{"formula": "GaIn₃As₃Sb", "sg": "Pmm2, No. 25", "xc": "PBEsol", "remark": "without LO-TO splitting", "highest phonon wavenumber at q = 0 (without LO–TO splitting) [1/cm]": 236}
{"formula": "ilmenite-type lithium niobate", "case": "strained +4.5% in shear between [11̄00] and [112̄0]", "experiment": "unstrained LiNbO3 (R-3): highest zone-centre phonon = 738 cm⁻¹ (powder, Raman scattering)", "xc": "HSE06", "remark": "without LO-TO splitting", "highest phonon wavenumber at q = 0 (without LO–TO splitting) [1/cm]": 812}
{"formula": "Ga₂MgSiSb₄", "sg": "I4̄2m, No. 121", "xc": "PET-OMat-S+D3(BJ) (machine-learned potential)", "remark": "without LO-TO splitting", "highest phonon wavenumber at q = 0 (without LO–TO splitting) [1/cm]": 336}
{"formula": "scheelite-type CaMoO4", "sg": "I41/a", "case": "+1% biaxial strain in the (110) plane, other dimensions held", "experiment": "unstrained CaMoO4 (scheelite, I41/a): highest zone-centre phonon = 880 cm⁻¹ (powder, Raman)", "xc": "r²SCAN", "remark": "without LO-TO splitting", "highest phonon wavenumber at q = 0 (without LO–TO splitting) [1/cm]": 890}
{"formula": "M'-type yttrium tantalate", "experiment": "highest zone-centre phonon = 818 cm⁻¹ (M' (modified monoclinic), powder, Raman-active modes only, Raman spectroscopy)", "xc": "r²SCAN", "remark": "without LO-TO splitting", "highest phonon wavenumber at q = 0 (without LO–TO splitting) [1/cm]": 815}
{"formula": "PtAg", "sg": "R-3m", "case": "on the lattice of PtPd", "xc": "HSE06", "remark": "without LO-TO splitting", "highest phonon wavenumber at q = 0 (without LO–TO splitting) [1/cm]": 228}
{"formula": "Sc6InGaN8", "sg": "R3m", "xc": "PBEsol", "remark": "without LO-TO splitting", "highest phonon wavenumber at q = 0 (without LO–TO splitting) [1/cm]": 647}
{"formula": "Co2PtPdSi2", "sg": "P4mm", "case": "+2.25% uniaxial strain along [110]", "xc": "PBEsol", "remark": "without LO-TO splitting", "highest phonon wavenumber at q = 0 (without LO–TO splitting) [1/cm]": 433}